With PBE+D3(BJ), we obtain for PtSSe (space group C2/m) (-1.5% uniaxial strain along [001]) an atomic volume of 19 Å³ per atom.

Calculations on LaYAl2O6 (space group Imm2) with PBE yield an average electron effective mass of 0.84 m₀.

With r2SCAN, we obtain for Ge3Hf3N8 (space group P-6) (-3% biaxial strain in the (0001) plane) a hole eff. mass (directional harmonic avg.) of 1.626 m₀ and an average in-plane stress (tensile positive) of -7.370 GPa.

With PET-OMat-S (machine-learned potential), we obtain for FeCo2Si (space group Fm-3m) a bulk modulus B_0 of 185 GPa.

With PBE, we obtain for Hg2Bi (space group Fd-3m) an atomic volume of 27 Å³ per atom.

With MACE-MPA-0 (machine-learned potential), we obtain for ZnSiBi2 (space group P4/mmm) a bulk modulus B_0 of 50 GPa.

With PET-OMat-S (machine-learned potential), we obtain for Ru2ZrN3 (space group I4/mmm) (remark: without LO-TO splitting) a highest phonon wavenumber at q = 0 (without LO–TO splitting) of 547 cm-1.

With PBE, we obtain for SrBaHf2O6 (space group P4/mmm) a theoretical lowest direct bandgap of 4.079 eV.

With PBE+D3(BJ), we obtain for NaAlO2 (space group R3m) (at 4.5 GPa) (remark: doubtful) a hole eff. mass (directional harmonic avg.) of 1.267 m₀.

Calculations on anatase (TiO2) (+2% biaxial strain in the (001) plane, other dimensions held) with PBE0 yield a theoretical lowest direct bandgap of 4.572 eV. Experimentally, unstrained TiO2 (anatase, I41/amd) has a smallest direct gap of 3.5 eV.

With PBE, we obtain for fluorite-type PtSn2 (-0.8% biaxial strain in the (001) plane) an atomic volume of 24 Å³ per atom. When unstrained PtSn2 (Fm-3m) is measured, the volume is 22.19 Å³/atom (diffraction).

Calculations on Sr2H3I (space group P-3m1) (+2% uniaxial strain along [1-100]) with PBE yield a hole eff. mass (directional harmonic avg.) of 0.337 m₀, an E_strained − E_unstrained of 1.071 meV/atom and a tension-positive uniaxial stress of 0.886 GPa.

With rVV10, we obtain for orthorhombic GeS a maximum zone-centre vibrational frequency of the computational cell of 309.0 cm-1.

Calculations on hexagonal close-packed Ru (at 8 GPa) with r2SCAN yield a theoretical bandgap of 0.0 eV. Measurements on Ru (P63/mmc) at ambient pressure find a band gap of 0 eV (a metal, no gap).

With PBEsol, we obtain for PbTiO3 (space group R3m) (+2% uniaxial strain along [0001]) a theoretical lowest direct bandgap of 2.352 eV.

With r2SCAN, we obtain for KFeW2O8 (space group P-3m1) a maximum local spin moment of 4.200 Bohr magnetons.

With PBE, we obtain for YHf2Zr (space group Pmm2) (+3.6% uniaxial strain along [001]) an atomic volume of 25 Å³ per atom.

Calculations on ordered Sn0.375Si0.625 (space group Cm) with PET-MAD-S 1.6 (machine-learned potential) yield an atomic volume of 25 Å³ per atom.

Calculations on Co4GeSi3 (space group Pm) with PBEsol yield an atomic volume of 12 Å³ per atom.

Calculations on CdCu2O3 (space group P3m1) with revPBE (remark: doubtful: the smearing may have much effect on the result) yield an average DOS within approximately ±0.2 eV of the Fermi level of 1.000 states/eV per atom and a maximum local spin moment of 0.001 Bohr magnetons.

Calculations on NaLaRu2O6 (space group P4/mmm) with r2SCAN yield a magnetic moment per atom of 0.4 Bohr magnetons per atom.

Calculations on ordered Zr0.5Ti0.5Ge (space group P4/mmm) with PET-OMAD-S (machine-learned potential) (remark: without LO-TO splitting) yield a highest phonon wavenumber at q = 0 (without LO–TO splitting) of 283 cm-1.

With SevenNet-l3i5 (machine-learned potential), we obtain for Co3PdGeSi3 (space group R3) a formation enthalpy of -0.4 eV atom⁻¹.

Calculations on PdNi3Ge2Si2 (space group Pm) with PW91 yield an average DOS within approximately ±0.2 eV of the Fermi level of 0.277 states/eV per atom.

Calculations on ZrTiSi4 (space group F222) (+1.6% biaxial strain in the (010) plane) with PBEsol yield an atomic volume of 16 Å³ per atom.

Calculations on Bi4CoNi3O12 (space group P-1) with PBE+U yield a maximum local spin moment of 2.680 Bohr magnetons.

With PET-MAD-S 1.6 (machine-learned potential), we obtain for Ga6N5P (space group P3m1) a formation enthalpy of -0.5 eV atom⁻¹.

With PBE+D3(BJ), we obtain for AuGaS2 (space group P3m1) (remark: without LO-TO splitting) a highest phonon wavenumber at q = 0 (without LO–TO splitting) of 306 cm-1.

With PET-OMAD-S (machine-learned potential), we obtain for AgO (space group P4_2/mmc) (-1.6% biaxial strain in the (001) plane) a minimum optical phonon frequency ω_min at the Γ point (imaginary modes negative) of 111.7 cm-1.

With LDA, we obtain for BaPbN2C2S2Cl2 (space group Pm) (-0.8% uniaxial strain along [010]) an average electron effective mass of 0.80 m₀.

Calculations on Sn5SiGe6 (space group P31m) (+2% biaxial strain in the (0001) plane) with PBE yield an atomic volume of 29 Å³ per atom.

With LDA, we obtain for PdNiGeSi (space group Pmn2_1) a formation enthalpy of -0.5 eV atom⁻¹.